Calculated properties

orthorhombic Rh3Zn [Cmmm, orthorhombic] | r2SCAN meta-GGA | n(Rh 4d) per atom summed over filled states 8.3 | barycentre of the filled part of the Rh 4d band referenced to the Fermi energy -2.63 eV | n(Zn 3d) per atom summed over filled states 10 | barycentre of the filled part of the Zn 3d band referenced to the Fermi energy -7.09 eV
cubic PdCuAg2 [F-43m, cubic] | r2SCAN meta-GGA | dNN(Cu–Ag) 2.71 Å | dNN(Pd–Ag) 2.71 Å | dNN(Pd–Cu) 2.71 Å
Rb2Cu2ZrSe4 [C2/m] | r2SCAN+rVV10 | volume per atom 24.1 Å³ per atom
monoclinic Ru2GeP [P2_1/c, monoclinic] | r2SCAN meta-GGA | real permittivity ε′ at 633 nm 15 | imaginary relative permittivity (2nk) at 633 nm 14
Tl4VCl7 [C2/m] | r2SCAN+U+rVV10 | average electron effective mass 48.00 mₑ
cubic La3Pd6Al2 [Im-3m, cubic] | r2SCAN meta-GGA | absolute value of the nuclear quadrupole coupling constant of palladium 176 MHz | highest pure quadrupole resonance frequency of palladium 49.0 MHz | EFG tensor eigenvalue Vzz for Al 1.51 ×10²¹ V/m² | electric field gradient asymmetry η at the aluminum nucleus 0.00 | absolute value of the nuclear quadrupole coupling constant of aluminum 5.36 MHz | highest pure quadrupole resonance frequency of aluminum 1.61 MHz
orthorhombic C6H7NO3S [Pca2_1, orthorhombic] | r2SCAN+rVV10 | volume per atom 10.3 Å³ per atom; vs experiment: volume = 10.55 Å³/atom (120 K, diffraction)
Mg16RhAl12 [R3m] | r2SCAN meta-GGA | Rh-4d N(EF) per eV per Rh atom 0.44 | Al-3p N(EF) per eV per Al atom 0.31
Ca2Mn2Si3O12 [I41/acd] | r2SCAN+U | energy above the hull (EAH) 73 meV per atom | mass density 3.76 g cm⁻³
rhombohedral KYbS2 [R-3m, rhombohedral] | r2SCAN meta-GGA | volume scaling exponent of the magnetic moment -0.13 | bulk modulus −V(∂P/∂V) 45.0 GPa
Co8O2(TeO6)(AsO4)2 [P21/c] | r2SCAN+U | electron effective mass along a direction 3° from [001] 0.49 mₑ | electron m* (∥ b) 0.55 mₑ | electron eff. mass (3° off the (100) normal) 0.70 mₑ
trigonal K6V3Cl14 [P3, trigonal] | HSE06 hybrid DFT | calculated bandgap energy 1.16 eV
LaPt2O4 [I41/a] | r2SCAN meta-GGA | interband ε2 at 0.5 eV 24 | interband ε2 at 0.75 eV 7.7 | interband ε2 at 1 eV 3.4 | interband ε2 at 1.25 eV 2.0 | interband ε2 at 1.5 eV 1.8 | interband ε2 at 2 eV 0.90
monoclinic Y2W2O9 [P2_1/c, monoclinic] | r2SCAN meta-GGA | bulk modulus K 138 GPa
Rb2Hg(CO3)2 [C2/m] | r2SCAN meta-GGA | volume per atom 16.3 Å³ per atom
monoclinic Zn2Ga7Al2 [C2/m, monoclinic] | r2SCAN meta-GGA | n(Al 3p) per atom summed over filled states 2.0 | barycentre of the filled part of the Al 3p band referenced to the Fermi energy -4.59 eV